Formula; Symmetry; System; Theory; Remark; Result; experiment
ordered Hf0.75Zr0.25S2; P-4m2; -; PBE; -; V/N 20.5 Å^3/atom; -
Sr2HfSnO6; C2/m; -1% isotropic strain within the (001) plane; MACE-MPA-0 (machine-learned potential); -; "energy difference ΔE with respect to the unstrained lattice 2.366 meV/atom; mean biaxial stress (tension positive) -2.772 GPa"; -
TiNbO4; Pmma; -1.5% strain applied along the [010] axis; r²SCAN; -; "energy difference ΔE with respect to the unstrained lattice 0.622 meV/atom; uniaxial stress (+ tensile, − compressive) -0.817 GPa"; -
CdHgZnSe3; Imm2; -2.25% strain applied along the [100] axis; LAK; -; computed E_g (direct) 0.864 eV; -
h-BN; -; shear strain of +1.5% between the [11-20] and [1-100] directions; rev-vdW-DF2; doubtful; m_h* (harmonic average over directions) 0.957 m_e; -
B2 PtAl; Pm-3m; -1.5% isotropic strain within the (001) plane; LDA; -; "electronic density of states near the Fermi level (within about 0.2 eV) 0.339 states/eV per atom; energy difference ΔE with respect to the unstrained lattice 0.171 meV/atom; mean biaxial stress (tension positive) 0.108 GPa"; -
defect chalcopyrite CdIn2Te4; -; -; PBEsol; -; effective mass of electrons 0.09 m_e; electron mass = 0.15 m_e (approximate, thermoelectric power)
ordered Hf0.25Ti0.75O2; C222; -; PBEsol; -; V/N 12.0 Å^3/atom; -
orthorhombic ZnGeN2; Pna21; +2.4% biaxial strain in the (010) plane; SevenNet-0 (machine-learned potential); -; V/N 12.1 Å^3/atom; unstrained ZnGeN2 (Pna21): volume = 11.40 Å³/atom (diffraction)
Ca2HgSb; Fm-3m; +3% biaxial strain in (111), no Poisson relaxation; LDA; -; "electronic density of states near the Fermi level (within about 0.2 eV) 0.746 states/eV per atom; mean carrier speed at the Fermi energy 5.642 10⁵ m/s; mean biaxial stress (tension positive) 2.842 GPa"; -
TaMoS2Te2; P-6m2; +0.8% strain applied along the [0001] axis; LDA; -; "electronic density of states near the Fermi level (within about 0.2 eV) 0.627 states/eV per atom; energy difference ΔE with respect to the unstrained lattice 0.056 meV/atom; uniaxial stress (+ tensile, − compressive) 0.430 GPa"; -
InGaAlN3; P3m1; -; PBE; -; computed E_g (direct) 0.912 eV; -
Au2S; Pn-3m; -; WC; -; E_f 0.13 eV atom⁻¹; -
TiReTe4; P-6m2; at 1.5 gigapascals; PBEsol; -; electronic density of states near the Fermi level (within about 0.2 eV) 0.690 states/eV per atom; -
WC-type NbN; -; -; RPBE; without LO-TO splitting; ω_max(Γ) 505 cm-1; -
ordered PtS0.5Se1.5; -; isolated sheet, -2% in-plane biaxial strain; PBEsol; -; computed E_g (direct) 1.548 eV; -
CaCu5-type YCu5; P6/mmm; -; PBEsol; -; "D_calc 7.859 g/cc; avg. NN distance r_NN 2.535 angstrom; lattice parameter along the a axis 4.969 angstrom; c-axis length 4.018 angstrom; average distance from the Y site to its 18 nearest neighbors 3.086 angstrom"; a = 5.005, c = 4.097 Å (diffraction)
LiInO2; R-3m; -; PBEsol; -; "G_Hill 48.45 GPa; Hill Young's modulus E_H 125.5 GPa; C11 239.5 GPa; C12 83.96 GPa; C13 42.48 GPa"; -
PbGeBiAs; R3m; -; rev-vdW-DF2; -; computed electronic band gap 0.00 eV; -
TiGe2O6; C2; +2.25% isotropic strain within the (001) plane; PET-MAD-S 1.6 (machine-learned potential); -; V/N 15.8 Å^3/atom; -
TiRu; P-6m2; -; PBEsol; -; "D_calc 8.506 g/cc; avg. NN distance r_NN 2.605 angstrom; lattice parameter along the a axis 2.900 angstrom; average distance from the Ru site to its 12 nearest neighbors 2.753 angstrom"; -
ordered In0.5Al0.5P0.25Sb0.75; Pmm2; -; SevenNet-l3i5 (machine-learned potential); -; V/N 30.4 Å^3/atom; -
ordered In0.25Ga0.25Al0.5As0.5Sb0.5; Pm; -1.2% isotropic strain within the (001) plane; r²SCAN; -; V/N 27.0 Å^3/atom; -
TaMo; Cmmm; -; EAM (force field); -; V/N 16.6 Å^3/atom; -
InGa2Al3N6; Cm; +1.5% uniaxial strain along [100]; MACE-MPA-0 (machine-learned potential); -; "energy difference ΔE with respect to the unstrained lattice 2.259 meV/atom; uniaxial stress (+ tensile, − compressive) 4.132 GPa"; -
wurtzite GaAs; P6_3mc; shear strain of +2.25% between the [11-20] and [1-100] directions; HSE06@PBE; -; computed E_g (direct) 1.136 eV; unstrained GaAs (F-43m): band gap = 1.42 eV (300 K, bulk)
rutile-type NiF2; -; +1.6% isotropic strain within the (001) plane; r²SCAN+rVV10; -; net magnetic moment μ 0.00 Bohr magnetons per atom; -
BiSbSeTe2; -; sheet, +1% biaxial strain in its plane; RPBE; doubtful; ionisation energy 5.24 eV; -
MgPbO2; P4mm; -; rev-vdW-DF2; -; V/N 17.7 Å^3/atom; -
Ca2CdSb; Amm2; on the lattice of Ca2GaSb; PBE; -; "electronic density of states near the Fermi level (within about 0.2 eV) 0.273 states/eV per atom; mean carrier speed at the Fermi energy 4.632 10⁵ m/s"; -
TiO2 (anatase); -; -; PBE; -; V/N 11.7 Å^3/atom; volume = 11.36 Å³/atom (diffraction)
IrTi; Pm-3m; -; SevenNet-0 (machine-learned potential); -; V/N 15.2 Å^3/atom; IrTi (P4/mmm): volume = 14.74 Å³/atom (diffraction)